Calculated properties

[DFT-PBEsol] Al2CTe (space group R3m), (11-20) surface, 11.0 Å film: electron affinity = 4.1 eV
[DFT-PBEsol] CoTa2O6 (space group P42/mnm): atomic volume = 11 Å^3/atom; vs experiment: volume 11.43 Å³/atom (diffraction)
[DFT-PBEsol] InLiO (space group P4/mmm), Co_Li, 25% Co doping: total magnetic moment per cell = 1.004 Bohr magnetons, maximum spin magnetic moment on a single atom = 0.928 Bohr magnetons
[PET-OMat-S (machine-learned potential)] BeAlCo2 (space group Fm-3m): isotropic aggregate VS = 4.161 km/s, elastic Debye temperature θD = 633.3 K
[DFT (r2SCAN)] CuZnS2 (space group P3m1): density of electronic states g(E) within roughly 0.2 eV on either side of the Fermi level = 0.499 states/eV per atom
[DFT-PBEsol] tetragonal TlInSe2 (space group I4/mcm), Mg substituting for Tl, 12.5% Mg: lattice parameter a = 7.978 angstrom, length of lattice vector c = 6.820 angstrom, average distance from the impurity site to the 10 nearest atoms = 3.288 angstrom, volumetric strain based on volume per atom = -0.277 %
[DFT-PBEsol] InAl2Sb3(100) surface (space group I-4m2), 11.1-Å-thick slab: IP = 4.7 eV
[DFT-PBE] ZrTiSi4 (space group Amm2), Ti_Zr^0, pure-element reservoirs, 30-atom supercell: defect formation enthalpy ΔHf = 0.5 eV
[DFT (r2SCAN)] LuThAl6 (space group P-6m2), He_i^0, 24-atom supercell: maximum atomic displacement in the host lattice = 0.311 angstrom
[DFT (LDA)] MnAlO2Cl2 (space group Pmm2): density of electronic states g(E) within roughly 0.4 eV on either side of the Fermi level = 0.242 states/eV per atom, near-EF spin polarization = 99.76 %, maximum spin magnetic moment on a single atom = 3.905 Bohr magnetons
[DFT (LDA)] MgSiN2(11-20) surface (space group P3m1), 4.7-Å-thick slab: IP = 5.5 eV
[rev-vdW-DF2] pyrochroite H2MnO2 (space group P-3m1), sheet, layer number N = 1 (remark: not the ground state): electron affinity = 2.1 eV
[PET-OMAD-S (machine-learned potential)] Al3Ga3Sb2As4 (space group P3m1): elastic stiffness c44 = 30.14 GPa, highest Γ-point phonon frequency of the simulation cell = 354.9 cm⁻¹
[RPBE] CdSb4 (space group P21/c), (001) surface, 9.1 Å film (remark: doubtful: it includes the strain energy of another functional's geometry): surface energy per unit area = 0.2 J m⁻²
[DFT-PBE] NiCoAl (space group F-43m): formation enthalpy = 0.1 eV/atom
[WC] Si(001) surface, 13.7 Å thick hydrogen-passivated film: electron affinity = 4.0 eV